At the DFT-r2SCAN level, Ca$_{2}$TaSbO$_{7}$ (Imma, no. 74) shows a formation energy of -2.8 eV/atom. According to DFT-r2SCAN, Lu$_{2}$Zr$_{11}$C$_{12}$ (P$\bar{1}$, no. 2) has a volume of 14 Å³/atom. At the DFT-r2SCAN level, the (231) surface plane of TaNb$_{11}$Si$_{11}$B (Imm2, no. 44) shows a surface energy of 1.5 J/m2. According to r²SCAN+rVV10, Ca$_{3}$MoO$_{6}$ (P2$_{1}$/c, no. 14) has a shear modulus of 69 GPa and a Young's modulus of 176 GPa. At the DFT-r2SCAN level, Sr$_{6}$Ni$_{3}$O$_{11}$ (Immm, no. 71) (remark: the magnetic order is undecided) shows a net magnetic moment of 0.1 μB/atom. At the r²SCAN+rVV10 level, the (120) surface plane of Ga$_{8}$Al$_{8}$GeSi$_{3}$Sb$_{8}$Te$_{4}$ (P222, no. 16) shows a surface energy of 0.8 J/m2. According to DFT-r2SCAN, ZrW$_{2}$B$_{3}$ (Cmcm, no. 63) has a density of 12.19 g/cm³, an energy above competing phases of 131 meV/atom, a cohesive energy of 7.23 eV/atom and a states at Fermi level of 0.30 per eV per atom. According to DFT-r2SCAN, the (131) surface plane of PdPtHg$_{2}$ (Cmcm, no. 63) has a surface energy of 0.7 J/m2. According to DFT-r2SCAN, Li$_{2}$BeO$_{2}$ (P2$_{1}$/c, no. 14) has a net magnetic moment of 0.0 μB/atom. According to DFT-HSE06, NaCrTiO$_{4}$ (P2$_{1}$/m, no. 11) has a calculated band gap of 3.7 eV. According to r²SCAN+rVV10, diindium triselenide (Cm, no. 8) has a calculated band gap of 0.5 eV. As measured, In2Se3 (α) has a band gap of 1.35 eV. At the r²SCAN+rVV10 level, Rb$_{2}$Ba$_{2}$Te$_{3}$ (I2$_{1}$3, no. 199) shows a bulk modulus of 25 GPa. At the r²SCAN+rVV10 level, Ra$_{2}$P$_{2}$S$_{6}$ (C2/m, no. 12) (no spin) shows a formation energy of -1.3 eV/atom. According to DFT-HSE06, Ba2Ti2Si3O12 (P213) has a calculated least direct gap of 4.79 eV. At the DFT-r2SCAN level, ScTaFe$_{2}$ (Fm$\bar{3}$m, no. 225) shows a volume of 14 Å³/atom. According to r²SCANh, Cs$_{7}$CaTe$_{5}$F$_{23}$ (P$\bar{1}$, no. 2) has a volume of 23 Å³/atom. At the DFT-r2SCAN level, Y$_{3}$TcO$_{7}$ (C222$_{1}$, no. 20) shows a largest atomic moment of 1.03 μB, a magnetisation of 0.00 T and a lead of parallel spins over the best other order of -27 meV per magnetic atom. At the r²SCAN+U, scaled to measurement level, La$_{2}$MgSnO$_{6}$ (R$\bar{3}$, no. 148) shows an energy of Mn²⁺'s emission from r2SCAN+U of 1.70 eV. At the DFT-r2SCAN level, the (11$\bar{2}$0) surface plane of HfZr$_{2}$ (P6/mmm, no. 191) shows a surface energy of 2.0 J/m2. According to DFT-r2SCAN, the (001) surface plane of KHf$_{2}$S$_{4}$ (Pnma, no. 62) has a surface energy of 0.4 J/m2. At the DFT-r2SCAN level, TiCoGa$_{4}$Ge (P4/mmm, no. 123) shows a volume of 15 Å³/atom. At the a hybrid's calculation of manganese's light (HSE06 ΔSCF on r²SCAN+U's structure, scaled to measurement) level, Ca3Mg5F16 (P21/c) shows an energy of Mn²⁺'s emission of 2.17 eV. According to DFT-r2SCAN, TaIrSn (P42/mmc) has a density of 13.71 g/cm³, an energy above competing phases of 40 meV/atom and a cohesive energy of 6.69 eV/atom. According to DFT-r2SCAN, the (11$\bar{2}$0) surface plane of TiTa$_{3}$N$_{4}$ (P$\bar{6}$m2, no. 187) has a surface energy of 2.7 J/m2.